Mn₂SiTeF₆ (space group #5)
functional: r2SCAN+U
calculated smallest direct gap: 2.98 eV

YMo₂N₃ (space group #119)
functional: DFT-r2SCAN
density: 6.77 g/cm^3
energy above the lowest-energy combination of other phases: 239 meV per atom
cohesive energy (E_coh): 5.77 eV atom⁻¹
total density of states (TDOS) at EF: 0.43 per eV per atom

PtSiO4 (space group P21/c)
functional: DFT-r2SCAN
mean atomic volume: 9.2 Å³ per atom

MnCoIrSi (space group F-43m)
functional: r2SCAN+rVV10
maximum on-site magnetic moment: 3.41 μ_B
saturation magnetic polarisation Js: 1.19 T
Fermi-level spin polarization magnitude: 100 %
E(lowest non-FM order) − E(FM): 209 meV per magnetic atom

SrYO(BO₃) (space group #189)
functional: DFT-r2SCAN
density: 4.19 g/cm^3
cohesive energy (E_coh): 6.60 eV atom⁻¹

SrY₂ZnO₅ (space group #130)
functional: r2SCAN+rVV10
density: 5.87 g/cm^3
energy above the lowest-energy combination of other phases: 36 meV per atom
cohesive energy (E_coh): 6.16 eV atom⁻¹

FePd₆Au (space group #12)
functional: DFT-r2SCAN
total magnetic moment per atom: 0.62 μ_B/atom

Y2Mn2O7 (space group Fd-3m)
functional: r2SCAN+U
K0: 205 GPa

MgV₂B₆ (space group #194)
functional: DFT-PBEsol
K0: 247 GPa

Fe₃As₄ (space group #12)
functional: r2SCAN+rVV10
maximum on-site magnetic moment: 1.90 μ_B
saturation magnetic polarisation Js: 0.00 T
Fermi-level spin polarization magnitude: 0.00 %
E(lowest non-FM order) − E(FM): -49.4 meV per magnetic atom

LiTlBr₄ (space group #14)
functional: r2SCAN+rVV10
K0: 14 GPa

MnRhB (space group #38)
functional: DFT-r2SCAN
mean atomic volume: 11.3 Å³ per atom

Cs₂SiAs₂ (space group #72)
functional: diffusion Monte Carlo on cohesion (with LDA's fixed nodes)
DMC atomization energy per atom: 2.98 eV atom⁻¹

BaSeS₂ (space group #113)
functional: G0W0 with spin-orbit coupling
calculated band gap Eg: 2.70 eV

Ca₂Fe₆O₁₁(011̄2) (space group #166)
functional: DFT-r2SCAN
remark: may be polar
surface formation energy: 1.02 J/m2

Ru₃B₄ (space group #194)
functional: the RPA on formation and cohesion (on r2SCAN's orbitals)
formation energy from exact exchange plus RPA correlation (EXX+RPA): -0.31 eV atom⁻¹
RPA atomization energy per atom: 6.33 eV atom⁻¹

CdIn2S4 (space group Fd-3m)
functional: DFT-r2SCAN
negative of the reaction energy for O₂ uptake: 3.85 eV per molecule
first-step O₂ uptake by mass: 40.8 %

ZrO₂ (space group #129)
functional: DFT-r2SCAN
mean atomic volume: 10.5 Å³ per atom
experimental value: ZrO2 (P21/c): volume = 11.70 Å³/atom (diffraction)

Pb3MnO4 (space group P63/m)
functional: r2SCAN+U+rVV10
maximum on-site magnetic moment: 3.99 μ_B
saturation magnetic polarisation Js: 0.00 T
E(lowest non-FM order) − E(FM): -17.5 meV per magnetic atom

BaZnW₂Te₆ (space group #1)
functional: DFT-r2SCAN
total magnetic moment per atom: 0.00 μ_B/atom

InGa2Ge3 (space group P-3m1)
functional: DFT-r2SCAN
density: 5.80 g/cm^3
energy above the lowest-energy combination of other phases: 33 meV per atom
cohesive energy (E_coh): 3.25 eV atom⁻¹
total density of states (TDOS) at EF: 0.21 per eV per atom

Ni₂WO₆ (space group #15)
functional: r2SCAN+U
formation enthalpy: -1.31 eV atom⁻¹

CaBi₂ZrS₆ (space group #43)
functional: DFT-r2SCAN
total magnetic moment per atom: 0.00 μ_B/atom

CaGa₂Si₂ (space group #164), without spin polarization
functional: DFT-r2SCAN
density: 3.74 g/cm^3
cohesive energy (E_coh): 3.68 eV atom⁻¹
total density of states (TDOS) at EF: 0.152 per eV per atom

GaTaO₂ (space group #25)
functional: DFT-r2SCAN
density: 7.83 g/cm^3
energy above the lowest-energy combination of other phases: 42 meV per atom
cohesive energy (E_coh): 6.28 eV atom⁻¹
total density of states (TDOS) at EF: 0.08 per eV per atom

MnO (space group P42/mnm)
functional: r2SCAN+U
K0: 108 GPa
experimental value: MnO (rocksalt, Fm-3m): bulk modulus = 154 GPa

RuO(NO₃)₂ (space group #14)
functional: r2SCAN+rVV10
formation enthalpy: -0.53 eV atom⁻¹

Co₅Pd₃ (space group #47)
functional: DFT-r2SCAN
formation enthalpy: 0.00 eV atom⁻¹

SrCrCoPdP₃ (space group #11)
functional: DFT-r2SCAN
maximum on-site magnetic moment: 2.20 μ_B
saturation magnetic polarisation Js: 0.00 T
Fermi-level spin polarization magnitude: 0.00 %

Ca₃ScAlSb₄ (space group #161)
functional: DFT-r2SCAN
formation enthalpy: -0.94 eV atom⁻¹

LaMnAlO₄ (space group #29)
functional: r2SCAN+U
maximum on-site magnetic moment: 4.19 μ_B
saturation magnetic polarisation Js: 0.00 T
E(lowest non-FM order) − E(FM): -12 meV per magnetic atom

BaYCuO₃ (space group #12)
functional: DFT-r2SCAN
mean atomic volume: 16.8 Å³ per atom